Calculated properties

| compound | space group | method | remark | formation energy [eV per atom] | experiment |
|---|---|---|---|---|---|
| Mo2CuYO8 | P-1 | SOGGA | - | -2.15 | - |
| NiPt2Ta | I4/mmm | SOGGA11 | - | -0.74 | - |
| BaMg4Ge2Si | P4/mmm | r²SCAN+SOC | - | -0.43 | - |
| Au4CaSr3Sb4 | Fmm2 | DFT-r2SCAN | - | -0.95 | - |
| GeBi2SeTe3 | R3m | DFT (LDA) | - | -0.20 | - |
| thortveitite-type cadmium pyrovanadate | - | SCAN | doubtful: it includes the strain energy of another functional's geometry | -2.18 | - |
| HfNbZn2 | Fm-3m | DFT-PBEsol | - | -0.04 | - |
| CdSnGeZnO4 | Pm | RPA@r²SCAN | - | -1.30 | - |
| δ′-NbN | P63/mmc | DFT-r2SCAN | - | -1.36 | NbN (phase not stated): formation enthalpy = -59 kcal/mol, or -1.28 eV/atom (298 K) |
| Al2Te2ClBr | Cm | RPA@r²SCAN | - | -1.06 | - |
| gallium phosphide | P-6m2 | MS-B86bl | - | 0.18 | GaP (F-43m): formation enthalpy = -24 kcal/mol (298 K) |
| Pb4Se2STe | Cm | DFT-r2SCAN | - | -0.63 | - |
| Ta4CN3 | Pm | DFT-r2SCAN | - | -0.89 | - |
| Li2BrClF8 | P-4 | r²SCAN+D3(BJ)-ATM | doubtful: it relaxed to a cell whose proportions differ from the given one's by over 8% | -1.60 | - |
| InHf2N | R3m | r²SCAN+rVV10 | - | -1.22 | - |
| CoW | P4/mmm | DFT (LDA) | - | -0.02 | - |
| In2Au4SbBi | Fmmm | DFT-HSE06 | doubtful: it includes the strain energy of another functional's geometry | -0.06 | - |
| SnAg2MgS4 | I-4 | DFT-HSE06 | - | -0.66 | - |
| InCu5Ge | P4/mmm | DFT-HSE06 | doubtful: it includes the strain energy of another functional's geometry | 0.04 | - |
| famatinite Cu3SbS4 | I-42m | vdW-DF3-opt1 | - | -0.32 | formation enthalpy = -248 kJ/mol, or -0.321 eV/atom (powder, 298 K, EMF) |
| SrMg2S3 | P-3m1 | MS0 | - | -1.77 | - |
| Ba4Tl3InBi4 | Cm | DFT-PBEsol | - | -0.61 | - |
| lanthanum nitride | I-43m | DFT-PBEsol | - | -1.13 | LaN (rock salt, Fm-3m): formation enthalpy = -302 kJ/mol |
| ZnMgSe2 | Cm | r²SCAN+D3(BJ)-ATM | doubtful: it includes the strain energy of another functional's geometry | -1.13 | - |